Crystal	Space group	Case	Functional	Remark	Calculated minimum direct band gap [eV]	experimental value
Ba2Zr2N3F3	No. 115	-	HSE06@PBE	-	3.195	-
SnGeTe2	Cm	-	GW (G₀W₀@PBE)	doubtful: the step to a band edge, which was taken from another method's bands, may not hold here	0.301	-
InAl2PAs2	No. 44	-2.4% biaxial strain in the (010) plane	RPBE+D3	-	1.470	-
zirconium tin sulfide (ZrSnS4)	-	2D slab	BLYP	-	0.792	-
indium gallium arsenide (In2GaAs3)	No. 156	-	r2SCAN meta-GGA	doubtful: the gap is so narrow that the bands may be crossed or inverted	0.063	-
ordered Hg0.375Zn0.625Te	No. 156	-	RPBE	-	0.272	-
rubidium cadmium fluoride (RbCdF3)	No. 221	on the lattice of CsCdF3	DFT (PBE)	-	4.133	-
AlB3N4	No. 44	-	PBE0@PBE	-	4.957	-
tin platinum telluride (SnPtTe4)	-	2D slab	HSE06 hybrid DFT	-	0.943	-
GeSi5N8	Pm	-	PW91	-	4.245	-
CuInGeSe4	No. 82	-	GLLB-SC	-	1.718	-
ordered AlP0.5As0.5	No. 8	at 3 GPa	PBE0	-	3.086	-
indium gallium phosphide (InGa2P3)	No. 119	+2.25% shear strain between [100] and [001]	DFT (PBEsol)	-	1.106	-
Ge2Bi2Te5	No. 160	+0.75% biaxial strain in the (0001) plane	PBE0	doubtful: the step to a band edge, which was taken from another method's bands, may not hold here	0.834	-
ordered MoS1.5Se0.5	No. 11	-	GFN1-xTB (tight binding)	doubtful: it relaxed to a cell whose proportions differ from the given one's by over 8%	1.291	-
rock-salt calcium telluride	No. 225	-	HSE06@PBE	-	3.574	-
Sb2STe2	No. 160	+2.25% biaxial strain in the (0001) plane, other dimensions held	HSE06@PBE	-	0.674	-
Si2GeO6	No. 5	+0.8% biaxial strain in the (001) plane	DFT (PBEsol)	-	4.656	-
lead zirconium hafnium oxide (Pb2ZrHfO6)	No. 123	at 9 GPa	DFT-LDA	-	2.342	-
rock-salt lithium fluoride	-	+1.6% uniaxial strain along [001]	r2SCAN+D4	-	10.58	unstrained LiF (Fm-3m): band gap 13.6 eV (direct)
magnesium silicon nitride (MgSiN2)	No. 156	+1.5% biaxial strain in the (0001) plane	GW (G₀W₀@PBE)	-	2.562	MgSiN2 (Pna21): smallest direct gap 6.35 eV (film, optical transmittance)
ScCu2InO4	P2/m	-	LAK	-	1.735	-
calcium lead titanium oxide (CaPbTi2O6)	No. 123	-	HSE03	-	2.527	-
21R-silicon carbide	No. 160	+1.5% uniaxial strain along [0001], other dimensions held	DFT (PBEsol)	-	2.836	unstrained SiC (3C, F-43m): smallest direct gap 6.0 eV (298 K)